Calculated properties

Within DD-r2SCANH, Li3TaO4 in Pmn21, No. 31 (at 2.5 GPa) is found to have a calculated band gap of 6.9 eV. Experimentally, Li3TaO4 (alloy, Fm-3m) at ambient pressure has a band gap of 4.65 eV.
Within MVS, MgHg2SeTe2 in Immm, No. 71 (on the lattice of MgCd2SeTe2) is found to have a calculated band gap of 0.0 eV.
Within HSE06 hybrid DFT, Cd2Sn5S7 in R3m, No. 160 is found to have a calculated band gap of 0.3 eV.
HOF in P212121 was studied in HSE12, where its calculated band gap equals 7.2 eV.
Within DFT (PBEsol), parawollastonite-type CdSiO3 (+2% uniaxial strain along [010], other dimensions held) is found to have a calculated band gap of 2.6 eV. In the lab, unstrained CdSiO3 (P21/c) shows a band gap of 5.1 eV (powder, 10 K, synchrotron UV-VUV luminescence excitation edge).
ZrIrAl in P-62m, No. 189 (on the lattice of ZrIrSn) was studied in HSE06 hybrid DFT, where its calculated band gap equals 0.0 eV.
Within r2SCAN meta-GGA, Sc3Cu2Zn in P4/mmm is found to have a calculated band gap of 0.0 eV.
Within TM, SnC2O4 in C2/c, No. 15 is found to have a calculated band gap of 2.5 eV.
Within HSE03+SOC, La3Ni2Ge2 in Immm is found to have a calculated band gap of 0.0 eV.
Within TPSS, NbVRu3Ge2 in R3m is found to have a calculated band gap of 0.0 eV.
Within DFT-LDA, ScNiZnAl in F-43m is found to have a calculated band gap of 0.0 eV.
Bi2Sb2Te3S3 in Pm, No. 6 was studied in HSE06+D3, where its calculated band gap equals 0.6 eV.
Within HSE06 hybrid DFT, AgInSe2 in P42/m, No. 84 (-0.5% uniaxial strain along [100]) is found to have a calculated band gap of 3.2 eV. Experimentally, unstrained AgInSe2 (chalcopyrite, I-42d) has a band gap of 1.24 eV.
Within DFT (PBEsol), Lu2InSi2 in Immm, No. 71 (on the lattice of Lu2AlSi2) is found to have a calculated band gap of 0.0 eV.
Ca2AgSbS4 in Cmmm, No. 65 was studied in DFT (PBEsol), where its calculated band gap equals 0.2 eV.
ZnCdHg3S2Te3 in Pm (+0.5% biaxial strain in the (001) plane) was studied in DFT (PBEsol), where its calculated band gap equals 0.0 eV.